Calculated properties

SnGe3O8 (No. 5) / PBE0@PBE / calculated Eg^dir 5.353 eV
rubidium hexachlorostannate (Rb2SnCl6) (No. 225) / MACE-MPA-0+D3(BJ) (machine-learned potential) / mean atomic volume 28.7 Å^3/atom [experiment: volume 28.94 Å³/atom (diffraction)]
lutetium tetraboride (LuB4) (No. 127) / DFT (LDA) / formation energy -0.57 eV per atom
Co2Ni3Si10 (No. 139) / MACE-MPA-0 (machine-learned potential) (remark: without LO-TO splitting) / highest phonon wavenumber at q = 0 (without LO–TO splitting) 360 cm-1
thallous chloride (TlCl) (No. 63) / DFT-PBE / mean atomic volume 33.0 Å^3/atom [experiment: TlCl (Pm-3m): volume 29.68 Å³/atom (diffraction)]
AlB3N3As (No. 156) / PBE+D3(BJ) / formation energy -0.76 eV per atom
Ba2SnTiO6 (No. 123), (001)-plane biaxial strain: -1.6% / rigid-ion Morse (force field) / E_strain 5.926 meV/atom / average in-plane stress (tensile positive) -4.555 GPa
silver indium telluride (AgInTe2) (No. 166) / DFT-PBEsol / bulk modulus K 62 GPa [experiment: AgInTe2 (I-42d): bulk modulus 34.01 GPa (powder)]
antimony tritelluride (Sb2Te3), freestanding sheet, -1.5% in-plane biaxial strain / PBE+D3(BJ) / EA 3.86 eV
GeScSb3S7 (No. 156), under uniaxial strain of -1% in the [0001] direction / r2SCAN+rVV10 / mean atomic volume 22.7 Å^3/atom
Li2ClF (P4/mmm) / DFT-PBE (remark: without LO-TO splitting) / highest phonon wavenumber at q = 0 (without LO–TO splitting) 476 cm-1
HfZrGe2O8 (No. 82) / HSE06@PBE / calculated Eg^dir 6.238 eV